First-principles data

Experimentally, Hf2Cu (I4/mmm) has a volume of 18.64 Å³/atom (diffraction). With DFT-r2SCAN, we obtain for MoSi2-type Hf2Cu (space group I4/mmm) a cell volume per atom of 19 Å^3/atom.
Calculations on Mo3ReS8 (space group Imm2) with PBE+D3(BJ) yield a cell volume per atom of 17 Å^3/atom.
As measured, Al (Fm-3m) has a volume of 16.60 Å³/atom (diffraction). With DFT-PBEsol, we obtain for aluminum (space group Fm-3m) a cell volume per atom of 16 Å^3/atom.
Calculations on monoclinic lithium zirconate (space group C2/c) (+1% biaxial strain in the (001) plane) with rigid-ion Morse (force field) yield a cell volume per atom of 10 Å^3/atom.